L10 FePd [P4/mmm, no. 123] (at 1.5 GPa) was studied in DFT (PBEsol), where its mass density equals 10.30 g/cm^3, its nearest-neighbor distance averaged over all atoms equals 2.639 Å and its shortest interatomic distance involving Pd equals 2.639 Å.

Within DFT (PBEsol), Mg₆TeS₂Se₃ [C2, no. 5] is found to have a mass density of 3.069 g/cm^3, a nearest-neighbor distance averaged over all atoms of 2.509 Å, a lattice constant a of 13.23 Å, a cell parameter along the b axis of 5.907 Å, a c of 8.386 Å and a lattice parameter β (conventional cell) of 108.4 degrees.

As measured, unstrained LaAlO3 (rhombohedral perovskite, R-3c) has a density of 6.51 g/cm³. cubic LaAlO3 [Pm-3m] (-3% biaxial strain in the (110) plane) was studied in DFT (PBEsol), where its mass density equals 6.918 g/cm^3, its nearest-neighbor distance averaged over all atoms equals 1.999 Å, its minimum distance from La to its nearest neighbors equals 2.587 Å, its distance from lanthanum to the furthest atom in its first coordination sphere equals 2.713 Å and its strain component in the direction normal to (110) equals 1.734 %.

Experiment gives unstrained ZrN (fcc, Fm-3m) a density of 7.35 g/cm³. rock-salt ZrN [Fm-3m] (+1% uniaxial strain along [001]) was studied in DFT (PBEsol), where its mass density equals 7.363 g/cm^3, its nearest-neighbor distance averaged over all atoms equals 2.272 Å, its minimum distance from Zr to its nearest neighbors equals 2.272 Å, its distance from zirconium to the furthest atom in its first coordination sphere equals 2.299 Å and its average transverse strain equals -0.163 %.

BaCaSi₄ [P2/m, no. 10] was studied in DFT (PBEsol), where its mass density equals 3.488 g/cm^3, its nearest-neighbor distance averaged over all atoms equals 2.623 Å, its lattice constant a equals 5.082 Å, its cell parameter along the b axis equals 3.978 Å, its c equals 6.825 Å and its lattice parameter β (conventional cell) equals 91.17 degrees.

MgZnO₂ [P3m1, no. 156] was studied in DFT (PBEsol), where its mass density equals 4.270 g/cm^3, its nearest-neighbor distance averaged over all atoms equals 1.971 Å, its lattice constant a equals 3.265 Å, its c equals 5.125 Å and its shortest interatomic distance involving Zn equals 1.976 Å.

Within r2SCAN meta-GGA, CoNiSi₂ [Pmn2₁, no. 31] is found to have a mass density of 6.181 g/cm^3, a nearest-neighbor distance averaged over all atoms of 2.258 Å, a lattice constant a of 3.177 Å, a cell parameter along the b axis of 5.129 Å, a c of 5.731 Å and an average Co-site bond length (10 nearest neighbors) of 2.463 Å.

In experiments on LiNbO3 (R-3), a = 5.212, c = 14.356 Å (diffraction). In experiments on LiNbO3 (R3c), the density is 4.64 g/cm³ (298 K). Within DFT (PBE), ilmenite LiNbO₃ is found to have a mass density of 4.291 g/cm^3, a nearest-neighbor distance averaged over all atoms of 1.947 Å, a lattice constant a of 5.242 Å, a c of 14.43 Å and a shortest interatomic distance involving Nb of 1.893 Å.

As measured, MnSb (P63/mmc) has a density of 6.9 g/cm³ and a = 4.13, c = 5.78 Å. Within DFT (PBEsol), MnSb [P63/mmc] (started as Pnma) is found to have a mass density of 7.787 g/cm^3, a nearest-neighbor distance averaged over all atoms of 2.678 Å, a lattice constant a of 3.989 Å, a c of 5.469 Å and a shortest interatomic distance involving Mn of 2.678 Å.

InGaSeTe [Fmmm, no. 69] was studied in DFT (PBEsol), where its mass density equals 6.130 g/cm^3 and its nearest-neighbor distance averaged over all atoms equals 2.707 Å.

Cr₄GaSe₈ [F-43m, no. 216] was studied in DFT (PBEsol), where its mass density equals 6.437 g/cm^3, its nearest-neighbor distance averaged over all atoms equals 2.344 Å, its lattice constant a equals 9.790 Å and its average Cr-site bond length (9 nearest neighbors) equals 2.567 Å.

In experiments on EuRu2Ge2 (I4/mmm), a = 4.276, c = 10.204 Å (CeAl2Ga2 type). Within DFT (PBE), EuRu2Ge2 [I4/mmm] is found to have a mass density of 8.840 g/cm^3, a nearest-neighbor distance averaged over all atoms of 2.624 Å, a lattice constant a of 4.296 Å, a c of 10.16 Å and an average Ru-site bond length (4 nearest neighbors) of 2.448 Å.

Experiment gives RhAl (Pm-3m) a density of 8.1 g/cm³ (X-ray) and a = 2.986 Å (CsCl type). B2 RhAl [Pm-3m, no. 221] was studied in DFT (PBE), where its mass density equals 7.983 g/cm^3, its nearest-neighbor distance averaged over all atoms equals 2.599 Å, its lattice constant a equals 3.001 Å and its average Rh-site bond length (8 nearest neighbors) equals 2.599 Å.

Within DFT (PBE), Ba2ZrTiO6 [Pmm2] is found to have a mass density of 6.009 g/cm^3, a nearest-neighbor distance averaged over all atoms of 2.200 Å, a lattice constant a of 4.154 Å, a cell parameter along the b axis of 5.823 Å, a c of 5.823 Å and a shortest interatomic distance involving Ti of 1.986 Å.

Experimentally, Ga2S3 (α) has a density of 3.65 g/cm³. Ga₂S₃ [R-3c, no. 167] was studied in DFT (PBE), where its mass density equals 4.153 g/cm^3, its nearest-neighbor distance averaged over all atoms equals 2.429 Å, its lattice constant a equals 6.224 Å, its c equals 16.85 Å and its average Ga-site bond length (6 nearest neighbors) equals 2.493 Å.

VTa [P-3m1, no. 164] was studied in r2SCAN meta-GGA, where its mass density equals 11.90 g/cm^3, its nearest-neighbor distance averaged over all atoms equals 2.626 Å, its lattice constant a equals 2.912 Å, its c equals 8.812 Å and its average V-site bond length (12 nearest neighbors) equals 2.769 Å.

In experiments on unstrained Cs2LiYCl6 (Fm-3m), the density is 3.31 g/cm³. Within DFT (PBE), elpasolite Cs2LiYCl6 [Fm-3m] (-0.8% uniaxial strain along [001]) is found to have a mass density of 3.197 g/cm^3, a nearest-neighbor distance averaged over all atoms of 2.858 Å, a minimum distance from Cl to its nearest neighbors of 2.620 Å, a distance from chlorine to the furthest atom in its first coordination sphere of 2.676 Å and an average transverse strain of 0.309 %.

Hf2ZrGeO8 [P2] was studied in DFT (PBE), where its mass density equals 6.663 g/cm^3, its nearest-neighbor distance averaged over all atoms equals 1.994 Å, its lattice constant a equals 5.562 Å, its cell parameter along the b axis equals 5.572 Å, its c equals 5.907 Å and its lattice parameter β (conventional cell) equals 118.0 degrees.

Within DFT (PBE), AuCuO2 [R-3m] is found to have a mass density of 8.250 g/cm^3, a nearest-neighbor distance averaged over all atoms of 1.911 Å, a lattice constant a of 3.536 Å, a c of 16.31 Å and an average Au-site bond length (6 nearest neighbors) of 2.238 Å.

HfZr₂MoN₄ [Pmm2, no. 25] was studied in r2SCAN meta-GGA, where its mass density equals 9.267 g/cm^3, its nearest-neighbor distance averaged over all atoms equals 2.208 Å, its lattice constant a equals 3.189 Å, its cell parameter along the b axis equals 4.521 Å, its c equals 6.376 Å and its average Mo-site bond length (6 nearest neighbors) equals 2.271 Å.

Au₂Ta₂P₃Cl₃ [Amm2, no. 38] was studied in DFT (PBE), where its mass density equals 8.095 g/cm^3, its nearest-neighbor distance averaged over all atoms equals 2.488 Å, its lattice constant a equals 9.180 Å, its cell parameter along the b axis equals 3.209 Å, its c equals 13.30 Å and its average Au-site bond length (4 nearest neighbors) equals 2.572 Å.

Within r2SCAN meta-GGA, Au2In3Sn [R-3m] (R-3m order with 25% unlike pairs) is found to have a mass density of 9.869 g/cm^3, a nearest-neighbor distance averaged over all atoms of 2.846 Å, a lattice constant a of 4.659 Å and a c of 46.03 Å.

BaSrTi₂O₆ [Amm2, no. 38] was studied in DFT (PBE), where its mass density equals 5.359 g/cm^3 and its nearest-neighbor distance averaged over all atoms equals 2.068 Å.

Experiment gives Li2PtGa (F-43m) a = 6.069 Å (diffraction). Within DFT (PBE), Li2PtGa [F-43m] is found to have a mass density of 8.214 g/cm^3, a nearest-neighbor distance averaged over all atoms of 2.635 Å, a lattice constant a of 6.085 Å and an average Pt-site bond length (8 nearest neighbors) of 2.635 Å.